DFT results

[PET-OMAD-S (machine-learned potential)] ordered Ta0.5Nb0.5ReSi4 (P-1, No. 2): mean atomic volume = 13.6 Å³/atom
[PET-OMAD-S (machine-learned potential)] ordered Al0.2Ga0.8As0.2Sb0.8 (Cm, No. 8): mean atomic volume = 27.4 Å³/atom
[PBEsol] ordered CaHf0.75Zr0.25Te3 (P-1, No. 2): mean atomic volume = 29.7 Å³/atom
[PET-OMAD-S (machine-learned potential)] ordered Mg0.5Zn0.5S0.25Te0.75 (Cm, No. 8): mean atomic volume = 27.8 Å³/atom
[PET-OMat-S (machine-learned potential)] tetragonal MoGe2: mean atomic volume = 15.4 Å³/atom [observed: MoGe2 (Pnma): volume 15.65 Å³/atom (diffraction)]
[SevenNet-l3i5 (machine-learned potential)] YSc3AlN5 (Cm, No. 8): mean atomic volume = 11.7 Å³/atom
[PBEsol] Li3SbS3 (R-3, No. 148): mean atomic volume = 19.5 Å³/atom
[LDA] ordered Sn0.25Si0.75C (P-43m, No. 215): mean atomic volume = 11.4 Å³/atom
[AM05] ordered SrZr0.5Ti0.5O3 (I4/m, No. 87): mean atomic volume = 12.8 Å³/atom
[MEAM (force field)] PtNi5 (C2/m, No. 12): mean atomic volume = 11.7 Å³/atom
[PBE+D3(BJ)] 4H-SnS2 (P63mc): mean atomic volume = 22.6 Å³/atom
[SevenNet-l3i5+D3(BJ) (machine-learned potential)] ordered Sc0.25In0.5Ga0.25N (R-3m, No. 166): mean atomic volume = 11.6 Å³/atom